DFT results

[r2SCAN+SOC] Ag4Al3 (R3), neutral H interstitial (H_i), Ag-rich environment, 28 atoms per supercell (remark: doubtful: it includes the strain energy of another functional's geometry): defect formation energy = 0.82 eV
[B3PW91] PbO (P4/nmm): calculated band gap = 2.58 eV [experimental value: band gap 1.9 eV (tetragonal, indirect)]
[rVV10] BiTeSe4 (P-1), atomically thin sheet, number of layers: 2: electron work function = 5.83 eV
[SCAN] Ga2AlP2Sb (Cm), (010) facet, 8.0 Å thick (remark: doubtful: it includes the strain energy of another functional's geometry): E_surf = 0.76 J m⁻²
[HSE12s] Pt2SnBi (P-6m2), (11-20) surface, 4.2 Å film (remark: doubtful): DOS near E_F (about ±0.2 eV) = 0.264 states/eV per atom
[PBEsol] TiNi4P2 (P42/mnm), (001) facet, 8.8 Å thick: DOS near E_F (about ±0.2 eV) = 0.857 states/eV per atom
[PBEsol] Sc3Ga2Al3N8 (P3m1), neutral vacancy on the Ga sublattice (VGa) (site 1 of 2), 64-atom supercell: total spin moment m_s of the cell = 2.999 Bohr magnetons, maximum spin magnetic moment on a single atom = 0.535 Bohr magnetons
[HSE06] Ca5AuZn4 (P4/mmm), neutral vacancy on the Zn sublattice (VZn) (site 1 of 2), 40-atom supercell: DOS near E_F (about ±0.4 eV) = 0.564 states/eV per atom
[PBEsol] PtAgCu2 (R-3m), Co on the Pt site (CoPt), doped with 12.5% cobalt: DOS near E_F (about ±0.4 eV) = 0.472 states/eV per atom, DOS spin polarization near E_F = -16.00 %, maximum spin magnetic moment on a single atom = 1.574 Bohr magnetons
[HSE06] Y6Bi2Sb3Te (P-1), In on the Sb site (InSb) (site 1 of 2), 1 of 9 replaced: ΔE_sub = 2.32 eV
[rVV10] AuHS (Aem2), neutral S-on-Au antisite, 48-atom cell (remark: doubtful): total spin moment m_s of the cell = 0.240 Bohr magnetons, maximum spin magnetic moment on a single atom = 0.086 Bohr magnetons
[HSE06] Y3Au2Zn (P4/mmm), (110) surface, 12.6 Å film: DOS near E_F (about ±0.2 eV) = 0.592 states/eV per atom
[PBEsol] Ru3Ni (P-6m2): elastic stiffness c13 = 171.6 GPa, elastic stiffness c33 = 563.1 GPa, elastic stiffness c44 = 129.6 GPa, ν_VRH = 0.276, longitudinal wave velocity of the polycrystalline aggregate = 6.659 km/s, polycrystalline shear wave velocity = 3.705 km/s
[r2SCAN] Sc2PAs (R-3m), (11-20) facet, 5.6 Å thick: DOS near E_F (about ±0.2 eV) = 0.355 states/eV per atom
[r2SCAN] Au3Ga2Al (Pmmn), (001) facet, 5.2 Å thick: DOS near E_F (about ±0.2 eV) = 0.325 states/eV per atom
[r2SCAN] Zn3Cd5Te8 (P1) (remark: doubtful: it includes the strain energy of another functional's geometry): E_f = -0.42 eV/atom
[PBEsol] Al3Ga3PAs5 (R3): E_f = -0.38 eV/atom
[PBEsol] NbWSe2Te2 (P3m1), vanadium on the Nb site (next to 3 Se and 3 Te), doped with 25% vanadium (remark: doubtful): total spin moment m_s of the cell = 0.896 Bohr magnetons
[r2SCAN] MgZn4O5 (Immm), (010) facet, 8.5 Å thick: electron affinity (EA) = 3.34 eV [experimental value: Zn0.8Mg0.2O (P63mc): electron affinity 3.7 eV (film, UPS and UV-vis Tauc gap)]
[LDA] BaSn2Te3 (Pmc21), neutral Sn antisite on the Te site (SnTe) (next to 2 Ba and 4 Sn), 24 atoms per supercell, pure elements as reference (remark: doubtful: it includes the strain energy of another functional's geometry): defect formation energy = 1.98 eV
[HISS] SrYO (C2/m), (001) facet, 7.8 Å thick: calculated band gap = 0.00 eV
[r2SCAN] TiNbSb (I4mm), (100) facet, 7.0 Å thick: E_surf = 1.87 J m⁻²
[r2SCAN] Mg2SiO4 (P-3m1), Mo substituting for Si, 1 in 6: ΔE_sub = 4.95 eV
[r2SCAN] D019 WIr3 (P63/mmc), Pt substituting for Ir, 1 in 18: DOS near E_F (about ±0.4 eV) = 0.572 states/eV per atom